tetragonal ZrO2, F substitutional on O, 1 in 16
functional: SevenNet-0 (machine-learned potential)
substitution energy: 0.46 eV

tetragonal Ti4Ru5Ni in P4/mmm, no. 123, Fe substitutional on Ru (next to 4 Ni, 6 Ru and 4 Ti), 10% Fe
functional: PBEsol
density of states within about 0.4 eV of the Fermi level: 0.691 states/eV per atom
spin polarisation near the Fermi level: -25.30 %
net spin moment of the cell: 4.519 μB
largest spin moment on one atom: 2.381 μB

InAlPAs in R3m, (11-20) surface, 10.3 Å film
functional: r²SCAN
ionization energy: 5.41 eV

Ag2CuSn in Pmn21, (100) surface, 9.2 Å film
functional: WC
work function: 4.59 eV

monoclinic Zr2TiPdSi4 in Pm, no. 6, Ga substitutional on Si (site 2 of 4), 12.5% Ga
functional: PBEsol
density of states within about 0.4 eV of the Fermi level: 0.557 states/eV per atom

Al3BN4 in P-43m
functional: PBEsol
formation energy: -1.25 eV per atom

tetragonal PtCuAl4 in P4/mmm, no. 123, (101) surface, 13.4 Å film
functional: PBE
work function: 4.18 eV

alpha-PbO in P4/nmm, sheet, 3 layers
functional: rev-vdW-DF2
theoretical smallest direct gap: 2.049 eV
lab value: bulk PbO (P4/nmm): smallest direct gap 2.84 eV (300 K, optical absorption)

orthorhombic NbMoC2 in Pmm2, no. 25, neutral C-site vacancy (next to 4 Mo and 2 Nb), 32-atom cell
functional: r²SCAN
density of states within about 0.4 eV of the Fermi level: 0.515 states/eV per atom

rhombohedral InVC2 in R3m, no. 160, neutral F in an interstitial position, 28-atom cell, from the pure elements
functional: PET-MAD-S 1.6 (machine-learned potential)
formation energy: -1.06 eV

Fe4B3 in C2/c, (001) surface, 11.2 Å film
functional: PBE
surface energy: 3.31 J/m²

monoclinic HfZrS2Se2 in Cm, no. 8, 2D slab, 2 layers
functional: PBE+D3(BJ)
hole mass (harmonic mean over directions): 0.209 m_e

hexagonal HfZr2Ta3N6 in P-62m, no. 189
functional: PET-OMAD-S (machine-learned potential)
formation energy: -1.63 eV per atom

trigonal NbWMo in P3m1, no. 156, (11-20) surface, 11.2 Å film
functional: revPBE
theoretical band gap: 0.00 eV

HfTi2N3 in Immm, (001) surface, 9.2 Å film
functional: PBE
density of states within about 0.2 eV of the Fermi level: 0.348 states/eV per atom

hexagonal MgLu in P-6m2, no. 187
functional: PET-MAD-S 1.6 (machine-learned potential)
volume: 26.1 Å³ per atom
lab value: MgLu (Pm-3m): volume 25.33 Å³/atom (diffraction)